compound, space group, case, method, remark, result, measured
ordered KCl0.5Br0.5, R-3m, -, MACE-MPA-0 (machine-learned potential), -, atomic volume 35.1 A^3/atom, -
HgPbMg2Se4, P3m1, 2 + 2 superlattice, DFT-r2SCAN, -, E_form -0.88 eV per atom, -
Co2Pt2CuNi, Pmn21, 2 + 2 superlattice, LDA (VWN), -, net magnetization 0.81 μB/atom, -
AlSb, F-43m, -, PET-MAD-S 1.6 (machine-learned potential), -, E_form -0.26 eV per atom, formation enthalpy -50.2 kJ/mol
ordered Sc0.5Ga0.5N, P3m1, -, DFT-PBEsol, -, ρ 4.633 g/cc; average nearest-neighbor distance ⟨d_NN⟩ 1.984 angstrom; cell length a 3.359 angstrom; c-axis lattice parameter 5.235 angstrom; mean Ga–neighbor distance (4 nearest neighbors) 1.996 angstrom, -
CoRh, P4/mmm, 3 + 3 superlattice, PET-OMat-S (machine-learned potential), -, atomic volume 12.6 A^3/atom, -
CuAgIn2S4, P-4m2, 1 + 1 superlattice, MACE-MPA-0+D3(BJ) (machine-learned potential), -, elastic constant C44 22.70 GPa, -
Tl2O, -, "two-dimensional (2D) nanosheet, two layers, parallel, Tl over O", DFT-PBE, -, theoretical band gap 0.81 eV, -
SnS2, -, "two-dimensional (2D) nanosheet, two layers, parallel, S over S", HSEsol, -, theoretical direct band gap 2.522 eV, -
Ta2W2Se7S, Pm, 2 + 2 superlattice, PBE+D3(BJ), -, mean W–neighbor distance (6 nearest neighbors) 2.534 angstrom; mean Ta–neighbor distance (6 nearest neighbors) 2.565 angstrom, -
CuAu-I-type GaSb0.5As0.5, -, 1 + 1 superlattice, DFT-PBEsol, -, atomic volume 25.6 A^3/atom, -
PtAu, Cmmm, 3 + 3 superlattice, DFT-PBE, -, atomic volume 17.0 A^3/atom, -
HfScN2, P4/mmm, 3 + 3 superlattice, SevenNet-l3i5 (machine-learned potential), -, atomic volume 11.6 A^3/atom, -
InGaSeS, Pm, 1 + 1 superlattice, DFT-PBEsol, -, ρ 5.494 g/cc; average nearest-neighbor distance ⟨d_NN⟩ 2.484 angstrom; cell length a 4.406 angstrom; b 3.887 angstrom; c-axis lattice parameter 10.43 angstrom; β (conventional cell) 91.01 °, -
AgCuNiIn, P4/mmm, 1 + 1 superlattice, MACE-MPA-0 (machine-learned potential), -, atomic volume 15.3 A^3/atom, -
FeCoNi, I4mm, -, DFT-PBEsol, -, density of states within about 0.4 eV of the Fermi energy 1.119 states/eV per atom; spin polarization around the Fermi energy -50.73 %; largest atomic spin magnetic moment 2.471 μ_B, -
VPO3, -, "two-dimensional (2D) nanosheet, two layers, turned 180°, O over O", PBE+D3(BJ), "doubtful: the cells may be in different spin or electronic states, so their differences needn't come from the stated change", conduction band minimum below the vacuum level 4.23 eV, -
C15 SrPt2, -, -, vdW-DF2, -, theoretical band gap 0.00 eV, "band gap 0 eV (C15, a metal, no gap)"
AlInGa2Sb4, Pm, 1 + 1 superlattice, DFT-PBEsol, -, atomic volume 30.2 A^3/atom, -
FeMnB2, Pmn21, -, PET-OMat-S (machine-learned potential), -, atomic volume 8.2 A^3/atom, -
InB2P2As, I-4m2, -, PW91, doubtful: so small a gap may close between the k-points, theoretical band gap 0.02 eV, -
TaTiNb2Re4, P21/m, 2 + 2 superlattice, DFT-r2SCAN, -, atomic volume 15.9 A^3/atom, -
MoSe2, -, sheet, DFT-HSE06, -, E_vac − E_VBM 5.73 eV, -
beta-CuPd, -, 1 + 1 superlattice, vdW-DF-cx, -, atomic volume 13.1 A^3/atom, CuPd (Pm-3m): volume 13.34 Å³/atom (diffraction)
AsSI, Pnma, -, r2SCAN+D3(BJ), -, atomic volume 27.4 A^3/atom, -
Co2Ni2SiGe3, P1, 2 + 2 superlattice, DFT-PBE, -, density of states within about 0.4 eV of the Fermi energy 0.398 states/eV per atom, -
BiSbTe3, -, "two-dimensional (2D) nanosheet, two layers, parallel, Te over Te", DFT-r2SCAN, doubtful, E_vac − E_VBM 5.09 eV, -
Ta2NbVC2, P3m1, 1 + 1 superlattice, SevenNet-0 (machine-learned potential), -, E_form -0.54 eV per atom, -
HfSSe, -, "two-dimensional (2D) nanosheet, two layers, parallel, S over S", PBE+D3(BJ), -, cell length a 3.663 angstrom; average nearest-neighbor distance ⟨d_NN⟩ 2.582 angstrom; thickness excluding van der Waals radii 8.988 angstrom; spacing d between monolayer centers in the bilayer 5.953 angstrom, -
CoNiAsP, P3m1, 3 + 3 superlattice, DFT-PBE, -, atomic volume 13.2 A^3/atom, -
BaSrTiRuO6, P4mm, 1 + 1 superlattice, DFT-PBEsol, -, theoretical band gap 0.00 eV, -
HfTiNb2C2N2, P3m1, 1 + 1 superlattice, r2SCAN+rVV10, -, density of states within about 0.4 eV of the Fermi energy 0.233 states/eV per atom, -